Computed values

CaTiF6 (Fm-3m), +2% biaxial strain in the (001) plane by r²SCAN => volume 18 Å³/atom; vs expt.: unstrained CaTiF6 (R-3m): volume = 16.99 Å³/atom (diffraction)
rhombohedral Au1 O2 Rh1 (R-3m), shear strain of +1.8% between the [1-100] and [0001] directions by SevenNet-l3i5 (machine-learned potential) => energy relative to the unstrained cell 0.419 meV/atom, shear stress 0.564 GPa